| Compound | Symmetry | System | measured | Functional | Remark | Result |
|---|---|---|---|---|---|---|
| La2AuSb | P4/mmm | - | - | r2SCAN meta-GGA | - | heat of formation -1.03 eV/atom |
| In7Al | P-6m2 | - | - | MS0 | doubtful: it includes the strain energy of another functional's geometry | heat of formation 0.06 eV/atom |
| MnCu4In | F-43m | +3% uniaxial strain along [110], other dimensions held | - | SCAN+rVV10 | - | total magnetic moment per atom 0.70 μB/atom |
| ZrCu2Zn | Fm-3m | - | volume 14.75 Å³/atom (diffraction) | PET-MAD-S 1.6 (machine-learned potential) | - | cell volume per atom 14.6 Å3/atom |
| Ta2Si (ditantalum silicide) | I4/mcm | ε_[100] = +1.2%, uniaxial | - | HISS | - | min. optical phonon freq. at Γ (imag. as negative) 114.8 cm^-1 |
| NbW2S4Te2 | Cm | at 4.5 GPa | - | DFT-LDA | - | electronic DOS in a window of about ±0.2 eV centered on the Fermi energy 0.438 states/eV per atom |
| SnSi7 | Amm2 | ε_[001] = +1.5%, uniaxial | - | DFT (PBEsol) | - | cell volume per atom 21.8 Å3/atom |
| NbRh2Pd | P4/mmm | - | - | r2SCAN-L | - | electronic DOS in a window of about ±0.2 eV centered on the Fermi energy 0.797 states/eV per atom; average electron speed at the Fermi level 3.264 10⁵ m/s |